Bi₂Te₃ [#166], two-dimensional crystal, 2-layer stack / hybrid DFT (HSE06) / theoretical energy band gap 0.87 eV; vs measured: Bi2Te3 (rhombohedral tetradymite, R-3m): band gap = 0.14 eV (film, 10 layers, 300 K, ARPES)